formula  symmetry  system  method  remark  result  measured
ScBiGa2O6  R3  -  SevenNet-0+D3(BJ) (machine-learned potential)  -  E_f -2.17 eV atom⁻¹  -
Ta5WC6  C2/m  -  DFT (PBEsol)  -  average DOS within approximately ±0.4 eV of the Fermi level 0.341 states/eV per atom  -
B1 ScN  -  -  DFT-LDA  -  volume 10.9 Å³ per atom  volume = 10.94 Å³/atom (diffraction)
HfZrSe10  -  sheet  vdW-DF-cx  -  electron work function 5.05 eV  -
AuNiSn2  P3m1  -  SevenNet-l3i5 (machine-learned potential)  -  E_f -0.23 eV atom⁻¹  -
GeBi2Te4  -  isolated sheet  GLLB-SC  -  calculated direct gap E_g,dir 1.091 eV  -
Ba2NF  P-3m1  +3% (0001) biaxial strain  DFT (PBE)  -  m_h* (harmonic average over directions) 2.778 m_e; E(ε) − E(0) 13.94 meV per atom; mean in-plane stress (negative in compression) 3.142 GPa  -
ZrSiS  P4/nmm  +0.5% biaxial strain in the (001) plane  DFT-LDA  -  (001) out-of-plane strain -0.370 %  -
Ag2Co3F8  R-3m  -  rev-vdW-DF2  -  E_f -1.50 eV atom⁻¹  -
KSnPBr2  P-6m2  -  PET-MAD-S 1.6 (machine-learned potential)  -  compression modulus 29 GPa  -
CuInBr4  C2/m  at 2 GPa  PBE+D3(BJ)  -  a-axis lattice constant 12.09 Å; b lattice parameter 3.828 Å; lattice parameter c 6.547 Å; theoretical density 5.556 g/cm3; nearest-neighbor distance averaged over all atoms 2.638 Å; smallest first-neighbour distance of indium 2.630 Å  -
Si4C3Ge  Cm  -4.5% strain along [100], no Poisson relaxation  MACE-MPA-0 (machine-learned potential)  -  E(ε) − E(0) 25.51 meV per atom; uniaxial stress (tension positive) -14.69 GPa  -
HfSiC2  P3m1  -  PET-OMat-S+D3(BJ) (machine-learned potential)  -  softest optical mode frequency at q = 0 (negative if unstable) 34.35 1/cm  -
Hf3Nb3C4  P3m1  -  DFT (PBEsol)  -  volume 13.9 Å³ per atom  -
PtPb4  P4/nbm  4.5 GPa  DFT (PBE)  doubtful: the k-mesh, or the interpolation on it, may be too coarse  average DOS within approximately ±0.2 eV of the Fermi level 0.470 states/eV per atom  -
ordered Sn0.25Si0.75C  Amm2  -1.6% axial strain in the [100] direction  DFT (PBEsol)  -  calculated bandgap energy 0.58 eV  -
Ge2V2Te5  P-3m1  P-3m1 order with 0% unlike pairs  vdW-DF-C09  doubtful  average DOS within approximately ±0.4 eV of the Fermi level 0.785 states/eV per atom; spin polarisation near the Fermi level 65.38 %  -
Ru2RhCo  Pmm2  +3% biaxial strain in the (001) plane  DFT (PBEsol)  -  net magnetization 0.00 μ_B/atom  -
BaHfInGe2  Cmmm  -  DFT (PBEsol)  doubtful: it includes the strain energy of another functional's geometry  E_f -0.41 eV atom⁻¹  -
PbTi2SnO6  R32  -  DFT (r2SCAN)  doubtful: it includes the strain energy of another functional's geometry  E_f -2.49 eV atom⁻¹  -
Si6GeC5  P31m  +1.5% axial strain in the [11-20] direction  DFT (PBE)  -  electron effective mass m* 0.32 m_e  -
ordered Sc0.5In0.5N  P4/mmm  +1% axial strain in the [110] direction  PET-MAD-S 1.6 (machine-learned potential)  -  softest optical mode frequency at q = 0 (negative if unstable) 163.0 1/cm  -
ZrVCN  P4/mmm  -  MACE-MPA-0 (machine-learned potential)  -  elastic stiffness constant C44 121.9 GPa; Poisson's ratio (Voigt–Reuss–Hill average) 0.266; longitudinal wave velocity of the polycrystalline aggregate 8.473 km/s; polycrystalline transverse sound velocity 4.781 km/s; θ_D from the mean sound velocity 715.4 K  -
ordered Ga1.5Al0.5O3  R3  +1.5% (0001) biaxial strain  DFT (PBE)  -  calculated direct gap E_g,dir 2.885 eV  Ga1.5Al0.5O3 (alloy, monoclinic beta, C2/m): band gap = 5.15 eV (film, XPS energy loss onset)
ordered Mg0.75Zn0.25O  P4/mmm  -  DFT (PBEsol)  -  a-axis lattice constant 2.991 Å; lattice parameter c 8.447 Å; theoretical density 4.445 g/cm3; nearest-neighbor distance averaged over all atoms 2.102 Å; minimum Zn–neighbor distance d_min 2.115 Å  -
YMn3V3Ge6  P6mm  on the lattice of YMn3Nb3Ge6  DFT (PBEsol)  -  nearest-neighbor distance averaged over all atoms 2.602 Å; mean V-site bond distance (CN = 10) 2.693 Å  -
Sn2CGe  Pmn21  at 3 GPa  DFT (PBEsol)  -  volume 20.6 Å³ per atom  -
Cr6RuIrN2  P4/mmm  -  DFT (PBE)  -  a-axis lattice constant 3.808 Å; lattice parameter c 7.619 Å; theoretical density 9.518 g/cm3; nearest-neighbor distance averaged over all atoms 2.061 Å; smallest first-neighbour distance of iridium 2.693 Å; longest Ir bond length in the first coordination shell 2.696 Å  -
SrSnTi2O6  Amm2  -  DFT (r2SCAN)  doubtful  m_h* (harmonic average over directions) 1.572 m_e  -
NbP  Fm-3m  -  WC  doubtful  average DOS within approximately ±0.2 eV of the Fermi level 0.726 states/eV per atom; average Fermi velocity 6.767 10⁵ m/s  -
ordered Sn0.25Si0.25Ge0.5  P3m1  -  DFT (PBEsol)  -  E_f 0.09 eV atom⁻¹  -
Nd2SbO2  I4/mmm  (110) biaxial strain, ε_∥ = +2%, ε_⊥ = 0  DFT (PBE)  -  net magnetization 1.24 μ_B/atom  -